Simulation summary

triclinic HgPbK2I6 in P1, triclinic | r2SCAN+rVV10 | enthalpy of formation: -0.9 eV/atom
trigonal Mo4Ta5 in P-3m1, trigonal | r2SCAN | Drude plasma frequency: 6.34 eV | √⟨v_F²⟩: 5.77 ×10⁵ m/s | λ × ρ0: 7.83 ×10⁻¹⁶ Ω m² | plasma frequency along the direction where it is lowest: 5.81 eV | ωp,max: 6.59 eV | ρλ product along the best axis: 7.37 ×10⁻¹⁶ Ω m²
tetragonal Fe4TaZr3 in P4/mmm, tetragonal | r2SCAN | highest spin moment in any atom-centred sphere: 1.49 Bohr magnetons
rhombohedral ThMnRa3S6 in R-3c, rhombohedral | r2SCAN+rVV10 | enthalpy of formation: -2.1 eV/atom
cubic Bi12Ir4Sr in Im-3, cubic | r2SCAN+rVV10 | real part of the dielectric function at 633 nm: 5.6 | optical dielectric constant (imaginary part, 633 nm): 33
TmAcNpO6 in P-31c | r2SCAN shifted to the HSE06 gap | n(E ⊥ c) at 589 nm: 2.05 | refractive index for 589 nm light polarised parallel to the c-axis: 1.93
tetragonal Ba5Sb3O in I4/mcm, tetragonal | r2SCAN+rVV10 | shear modulus of elasticity: 21.5 GPa | E: 52.2 GPa | Poisson ratio: 0.22 | density: 5.35 g/cc | modulus of hydrostatic compression: 30.7 GPa | universal anisotropy factor AU: 0.30
triclinic U2CsO6 in P-1, triclinic | r2SCAN+U | cell volume per atom: 19 Å³/atom; vs experiment: U2CsO6 (R-3): volume 18.29 Å³/atom (diffraction)
tetragonal CrGeNbO6 in P42nm, tetragonal | HSE06 | calculated bandgap energy: 3.3 eV
monoclinic ScCuTlF6 in C2, monoclinic | r2SCAN+U | Sc 3d orbital occupancy per atom: 1.0 | mean energy of the filled scandium 3d states measured from the valence band edge: -3.53 eV | F 2p orbital occupancy per atom: 5.6 | mean energy of the filled fluorine 2p states measured from the valence band edge: -2.99 eV
orthorhombic Sn6Ag6Ca in Immm, orthorhombic | r2SCAN | Vzz(Ca): 0.55 ×10²¹ V/m² | Ca-site field-gradient asymmetry parameter: 0.44 | magnitude of the Ca quadrupole coupling constant: 0.545 MHz | highest NQR transition frequency for Ca: 0.115 MHz
tetragonal ZnAu2Pt in P4/mmm, tetragonal | r2SCAN | compression modulus: 177 GPa
triclinic C12H14Cl4N4O2Pt in P-1, triclinic | r2SCAN+rVV10 | shear modulus of elasticity: 7.1 GPa | E: 18.9 GPa | Poisson ratio: 0.34 | density: 2.43 g/cc | modulus of hydrostatic compression: 15.9 GPa | universal anisotropy factor AU: 11
tetragonal BiInAu4Sb2 in I4/mmm, tetragonal, 121Sb Mössbauer spectroscopy | r2SCAN | Sb isomer shift δ (vs. InSb): -1.91 mm/s | Sb quadrupole interaction eQV_zz: -0.92 mm/s
orthorhombic NbLiCs2Se4 in Fddd, orthorhombic | r2SCAN+rVV10 | electron DOS mass mde: 1.2 m0 | effective density of states in the conduction band at 300 K: 3.5e+19 per cm³ | energy offset of the second conduction band from the first: 0.12 eV | hole effective mass mp*: 1.9 m0 | density-of-states mass md* for holes: 3.4 m0 | 300 K effective density of valence-band states NV: 1.6e+20 per cm³
C20H22CdN8O6 in P-1 | r2SCAN+rVV10 | electron effective mass m*: 5.80 m0
orthorhombic Ga9Rh2Mg3 in Immm, orthorhombic | r2SCAN | mean Bader charge on magnesium atoms: 1.60 e | mean Bader charge on rhodium atoms: -1.07 e | mean Bader charge on gallium atoms: -0.30 e
rhombohedral In3CdNa3Cl8 in R-3m, rhombohedral | r2SCAN+rVV10 | electron DOS mass mde: 0.61 m0 | effective density of states in the conduction band at 300 K: 1.2e+19 per cm³ | energy offset of the second conduction band from the first: 0.63 eV | hole effective mass mp*: 1.5 m0 | density-of-states mass md* for holes: 3.6 m0 | 300 K effective density of valence-band states NV: 1.7e+20 per cm³
monoclinic GaInBa3 in C2/m, monoclinic | r2SCAN | total magnetic moment per atom: 0.0 μB per atom
orthorhombic Ti2Co2La3SrO12 in C222, orthorhombic | r2SCAN+U | normalized volume derivative of the magnetic moment, (V/M)(dM/dV): 0.01 | modulus of hydrostatic compression: 181 GPa
orthorhombic CuSbOS in Pbcm, orthorhombic | r2SCAN | mean Bader basin volume V_Bader of Cu: 13.8 Å^3 | mean Bader basin volume V_Bader of Sb: 19.1 Å^3 | mean Bader basin volume V_Bader of O: 13.3 Å^3 | mean Bader basin volume V_Bader of S: 23.0 Å^3
monoclinic TlKTeSe4 in Cm, monoclinic | r2SCAN+rVV10 | energy above the hull (EAH): 1 meV atom⁻¹ | cohesion energy: 2.85 eV/atom | density: 5.55 g/cc | energy of formation including the spin-orbit interaction: -0.462 eV/atom
KCaMnBr5 in C2/c | r2SCAN+U+rVV10 shifted to the HSE06 gap | refractive index n for 589 nm light polarised nearly normal to the b–c plane: 1.75 | refractive index along the b axis at 589 nm: 1.76 | principal refractive index at 589 nm (axis inclined 6° to c): 1.77
orthorhombic MoNd3O7 in P212121, orthorhombic | r2SCAN+U | electron effective mass m*: 6.90 m0
monoclinic Cd5PbCl12 in C2/m, monoclinic | r2SCAN+rVV10 | Pb 6s orbital occupancy per atom: 2.0 | mean energy of the filled lead 6s states measured from the valence band edge: -5.78 eV | Pb 6p orbital occupancy per atom: 1.3 | Cd 4d orbital occupancy per atom: 10 | mean energy of the filled cadmium 4d states measured from the valence band edge: -7.04 eV | Cl 3p orbital occupancy per atom: 5.6
monoclinic CuAsO2 in C2, monoclinic | r2SCAN | effective electron mass at 18° to the ab-plane normal: 0.99 m0 | conduction-band effective mass at 18° from the a axis: 2.1 m0 | electron effective mass along the b axis: 4.3 m0
CaAgScS3 in P21/m | r2SCAN | mean Bader charge on silver atoms: 0.21 e | mean Bader charge on calcium atoms: 1.55 e | mean Bader charge on scandium atoms: 1.87 e | mean Bader charge on sulfur atoms: -1.21 e
monoclinic Hf2P2O12S in Cc, monoclinic | r2SCAN | mh* along c: 2.4 m0 | hole eff. mass (b direction): 18 m0
monoclinic AuCa3Sr in P21/m, monoclinic | r2SCAN | optical reflectivity R at 450 nm: 60 % | optical reflectivity R at 550 nm: 65 % | optical reflectivity R at 633 nm: 70 % | optical reflectivity R at 650 nm: 71 %
orthorhombic Rh5WZr6 in Immm, orthorhombic | r2SCAN | unscreened intraband plasma energy: 4.14 eV | minimum unscreened plasma energy over polarizations: 3.72 eV | first (lowest) plasmon energy: 11.70 eV | Q_LSP (−ε′/ε″) at 633 nm: 0.09 | total solar absorptance of an opaque surface: 40 % | visible transmittance T_vis at a film thickness of 10 nm: 24 %
hexagonal CoLaP in P63/mmc, hexagonal | r2SCAN | mean Bader charge on lanthanum atoms: 1.48 e | mean Bader charge on cobalt atoms: -0.27 e | mean Bader charge on phosphorus atoms: -1.21 e
MnPt8 in Immm | r2SCAN | cell volume per atom: 15 Å³/atom